DFT results

Formula & Space group & Case & experiment & Method & Remark & Result \\
\hline
Cr3NiSb4 (10-10) & P-3m1, trigonal & 6.8 Å film & - & MACE-MPA-0 (machine-learned potential) & - & γ_surf 0.81 J/m^2 \\
hafnium titanate (100) & P-42_1m, tetragonal & 7.0 Å film & - & DFT (PBE) & - & ionization potential 7.35 eV \\
Ru4Rh & P6_3/mmc, hexagonal & - & - & DFT (PBE) & - & unit-cell edge length a 2.722 Å; unit-cell parameter c 21.53 Å \\
rock-salt NaCl & Fm-3m & - & band gap 8.6 eV (298 K) & HSE06@PBE & - & computed E_gap 6.31 eV \\
α-quartz silicon(IV) oxide (0001) & - & 5.5 Å film & SiO2 (amorphous): ionisation energy 9.4 eV & DFT-LDA & - & ionization potential 8.52 eV \\
KLaC2O6 & Pmn2_1, orthorhombic & - & - & DFT (PBEsol) & - & volume per atom 13.5 A^3/atom \\
RhCo (11-20) & R-3m, rhombohedral & 5.2 Å film & - & DFT (PBEsol) & - & work function φ 4.61 eV \\
CoNiSi2 & Pmn21 & (100) surface, 4.7 Å film & - & DFT (PBE) & - & computed E_gap 0.00 eV \\
MgCdZn4O5Cl & P1, triclinic & close pair & - & DFT (PBEsol) & - & computed widest DOS gap near the Fermi level E_F 0.683 eV; computed HOMO-LUMO gap 0.000 eV \\
titanium monosulphide & P-6m2, hexagonal & - & TiS (P63/mmc): formation enthalpy -63.4 kcal/mol (298 K) & DFT (PBEsol) & - & E_form -1.66 eV atom⁻¹ \\
diamond (carbon) & - & silicon on a lattice site, 1 in 54 & undoped C (diamond, Fd-3m): band gap 5.5 eV (298 K) & PBEsol+D3 & - & computed widest DOS gap near the Fermi level E_F 3.691 eV; computed HOMO-LUMO gap 3.691 eV \\
Hg2STe (11-20) & P3m1, trigonal & 4.4 Å film & - & DFT (PBEsol) & - & EA 3.79 eV \\
Re2S3Se & Pm, monoclinic & phosphorus incorporated on the selenium sublattice, 1 in 4 & - & DFT-LDA & - & electronic DOS in a window of about ±0.4 eV centered on the Fermi energy 0.308 states/eV per atom \\
WMoN2 & P6_3/mmc, hexagonal & neutral molybdenum on the tungsten site, 32-atom cell, from the pure elements & - & AM05 & doubtful: it includes the strain energy of another functional's geometry & formation energy E_f -0.57 eV \\
HfZrTiN3 & P3m1, trigonal & vanadium incorporated on the hafnium sublattice, 1 in 4 & - & DFT (PBEsol) & - & unit-cell edge length a 3.115 Å; unit-cell parameter c 7.606 Å; average distance from the impurity site to the 6 nearest atoms 2.180 Å; relative change in volume per atom -1.902 % \\
Ag4TiS4 & I-42m, tetragonal & - & - & DFT (PBE) & doubtful: it includes the strain energy of another functional's geometry & E_form -0.48 eV atom⁻¹ \\
LaSO & Cmce, orthorhombic & nitrogen incorporated on the sulfur sublattice, 12.5% N & - & DFT (PBEsol) & - & unit-cell edge length a 13.12 Å; cell parameter along the b axis 5.827 Å; unit-cell parameter c 5.829 Å; ⟨d_NN⟩ at the dopant site 1.663 Å; relative change in volume per atom -1.821 % \\
cadmium tin diphosphide (11-20) & P3m1, trigonal & 4.2 Å film & - & PET-OMAD-S (machine-learned potential) & - & γ_surf 0.47 J/m^2 \\
Sr3MgNb2O9 & P-3m1 & - & - & r2SCAN+rVV10 & - & E_form -3.27 eV atom⁻¹ \\
3C-carborundum & - & bismuth incorporated on the silicon sublattice, 1 in 16 & undoped SiC (β (cubic, 3C), F-43m): band gap 2.3 eV & DFT (PBE) & - & computed widest DOS gap near the Fermi level E_F 1.403 eV; computed HOMO-LUMO gap 0.000 eV \\
InScAl2O6 & P2_1/c, monoclinic & - & - & DFT (PBE) & - & volume per atom 11.3 A^3/atom \\
3R-molybdenum(IV) selenide & - & isolated sheet, 2 layers & - & PBE+D3(BJ) & - & cleavage energy E_cl 0.57 J/m^2 \\
GaAlN2 & Pmn2_1, orthorhombic & lead incorporated on the gallium sublattice, 1 in 8 & - & DFT (PBEsol) & - & unit-cell edge length a 3.179 Å; cell parameter along the b axis 5.519 Å; unit-cell parameter c 5.162 Å; average distance from the impurity site to the 4 nearest atoms 2.243 Å; relative change in volume per atom 3.555 % \\
molybdenum monocarbide (10-10) & P6_3/mmc, hexagonal & 5.0 Å film & - & SevenNet-0 (machine-learned potential) & - & γ_surf 2.07 J/m^2 \\
TaNbP2 (010) & Imm2, orthorhombic & 5.0 Å film & - & PET-OMat-S+D3(BJ) (machine-learned potential) & - & γ_surf 3.36 J/m^2 \\
vanadium aluminium carbide MAX phase & P6_3/mmc, hexagonal & phosphorus incorporated on the carbon sublattice, 1 in 8 & - & DFT (r2SCAN) & doubtful & substitution energy E_sub 2.18 eV \\
HfZrTi2N4 (100) & I4/mmm, tetragonal & 6.6 Å film & - & DFT (PBE) & doubtful: it includes the strain energy of another functional's geometry & γ_surf 1.29 J/m^2 \\
dipotassium trisulfide & Cmc2_1, orthorhombic & - & formation enthalpy -467 kJ/mol (at 298 K, from a table of recommended values) & DFT (PBE) & doubtful: it includes the strain energy of another functional's geometry & E_form -0.80 eV atom⁻¹ \\
Zr2TiN3 (10-10) & P-3m1, trigonal & 8.2 Å film & - & DFT (PBE) & - & work function φ 3.05 eV \\
magnesium monoxide & - & film with its surfaces parallel to the (110) planes, about 10 Å thick, with Zn for the outermost Mg & - & DFT (PBEsol) & - & EA 4.54 eV \\
Zn3CdTe4 & P-43m & - & - & PET-MAD-S 1.6 (machine-learned potential) & - & volume per atom 30.1 A^3/atom \\
Hg2As3I (001) & C2/c, monoclinic & 16.6 Å film & - & DFT (PBEsol) & doubtful: it includes the strain energy of another functional's geometry & γ_surf 0.53 J/m^2 \\